DFT results

| Formula | Space group | Case | Theory | Remark | Result | measured |
|---|---|---|---|---|---|---|
| alpha-SrSiO3 | C2/c | +1.2% equibiaxial strain in (001) | DFT-r2SCAN | without LO-TO splitting | highest zone-center phonon 1144 cm⁻¹ | - |
| ordered Mg0.2Zn0.8Te | I-4m2 | - | DFT-PBEsol | - | bulk modulus 47 GPa | - |
| ordered K0.25Rb0.25Li0.5I | Amm2 | - | DFT (LDA) | - | hole mass (harmonic mean over directions) 0.762 m_e; highest zone-centre vibration of the computed cell 348.7 cm⁻¹ | - |
| Hf2N | Pnnm | - | HSE12s | - | density of states within about 0.2 eV of the Fermi level 0.322 states/eV per atom | - |
| Hg1 K2 Se4 Si1 | I-42m | - | DFT (LDA) | - | formation energy -0.79 eV per atom | - |
| Al3 Y4 Zn1 | P4/mmm | - | DFT-r2SCAN | - | calculated band gap 0.00 eV | - |
| As3 Hf2 Si1 | P-4m2 | - | DFT-r2SCAN | - | volume 18.1 Å³ per atom | - |
| ScCuSi | P63/mmc | +1.6% biaxial strain in the (0001) plane | DFT-HSE06 | - | calculated band gap 0.00 eV | - |
| Au1 Nb1 | Pmma | - | PET-OMat-S (machine-learned potential) | without LO-TO splitting | highest zone-center phonon 209 cm⁻¹ | - |
| SnI2 | P3m1 | - | r2SCAN+rVV10 | - | calculated band gap 1.97 eV | SnI2 (C2/m): optical gap 2.57 eV (the direct exciton band, at 13 K, by polarised reflectivity, on a single crystal) |
| As1 Cu3 Te4 | I-42m | uniaxially strained by -2% along [100] | DFT-HSE06 | - | calculated band gap 0.00 eV | - |
| SnSiO3 | R-3 | - | DFT-r2SCAN | - | density 4.633 g/cm³; mean distance to the nearest neighbour 1.848 Å; lattice constant a 4.704 Å; lattice constant c 21.86 Å; mean distance from the Sn site to its 3 nearest neighbours 2.129 Å | - |
| In1 Ir1 Pd1 Sc1 | I-4m2 | - | DFT-r2SCAN | - | lattice constant a 4.387 Å; lattice constant c 7.041 Å; density 11.24 g/cm³; mean distance to the nearest neighbour 2.812 Å | - |
| Sr2GeSe4 | P21/m | - | DFT-r2SCAN | without LO-TO splitting | highest zone-center phonon 296 cm⁻¹ | - |
| Fe1 La2 Ni1 O6 | R-3 | - | DFT-r2SCAN | doubtful | lowest optical phonon at the zone centre (negative if imaginary) 37.76 cm⁻¹ | - |
| Cu1 Ru1 Zr4 | Cmmm | - | r2SCAN+rVV10 | - | formation energy -0.29 eV per atom | - |
| MgZn4S3Te2 | I-4m2 | - | DFT-r2SCAN | doubtful | hole mass (harmonic mean over directions) 0.614 m_e | - |
| Be1 Ca3 N2 O1 | P4/mmm | - | DFT-r2SCAN | - | calculated smallest direct gap 1.781 eV | - |
| AlBAs2 | P-4m2 | -1.6% uniaxial strain along [001] | DFT (LDA) | - | energy relative to the unstrained cell 2.284 meV/atom; uniaxial stress, positive in tension -2.483 GPa | - |
| Ca1 Cu1 La2 | R-3m | - | DFT-PBEsol | - | elastic constant C13 16.02 GPa; elastic constant C33 50.69 GPa; elastic constant C44 14.28 GPa; Poisson's ratio (Hill average) 0.356; longitudinal speed of sound in a polycrystal 2.617 km/s; transverse speed of sound in a polycrystal 1.236 km/s | - |
| MgCd5ZnTe7 | R3m | - | DFT-PBEsol | - | formation energy -0.44 eV per atom | - |
| HfAgGa | P-6m2 | - | SevenNet-0 (machine-learned potential) | - | formation energy -0.24 eV per atom | - |
| Lu1 Si1 Ti1 | P4/nmm | - | MACE-MPA-0 (machine-learned potential) | - | volume 19.3 Å³ per atom | - |
| Ga1 In5 P6 | C222 | - | PET-MAD-S 1.6 (machine-learned potential) | - | volume 24.7 Å³ per atom | - |